{"compound": "Ga2AsCl", "space_group": "Pmn21", "method": "DFT (PBEsol)", "distance from chlorine to the furthest atom in its first coordination sphere [Å]": 2.565}
{"compound": "CaMgOS", "space_group": "Pm", "system": "Pm-ordered, unlike-pair fraction 67%", "method": "DFT (PBEsol)", "remark": "doubtful: the cells may differ in a second way, such as a distortion that only some of them made, so their differences needn't come from the stated change", "configurational energy (R3m ordering taken as zero) [meV per atom]": -4.076}
{"compound": "MnNi", "space_group": "Amm2", "system": "10 GPa", "method": "DFT (PBEsol)", "lattice parameter along the a axis [Å]": 3.956, "cell parameter along the b axis [Å]": 2.457, "cell parameter along the c axis [Å]": 4.205, "calculated density [g/cm^3]": 9.232, "mean nearest-neighbour distance [Å]": 2.429, "shortest Mn nearest-neighbour distance [Å]": 2.429}
{"compound": "YNb3C3", "space_group": "P-6m2", "method": "DFT (PBE)", "enthalpy of formation [eV per atom]": 0.10}
{"compound": "B32 GaLi", "experimental value": "volume 14.54 Å³/atom (diffraction)", "method": "DFT (PBEsol)", "atomic volume [A^3/atom]": 14.5}
{"compound": "B2 NbRu", "method": "DFT (PBE)", "enthalpy of formation [eV per atom]": -0.17}
{"compound": "InO3Ti", "space_group": "Pm-3m", "method": "MACE-MPA-0 (machine-learned potential)", "atomic volume [A^3/atom]": 12.2}
{"compound": "yuanjiangite (AuSn)", "system": "uniaxial [1-100] strain of -2%", "method": "MS2", "average DOS within approximately ±0.2 eV of the Fermi level [states/eV per atom]": 0.336, "avg. Fermi velocity v_F [10⁵ m/s]": 11.21}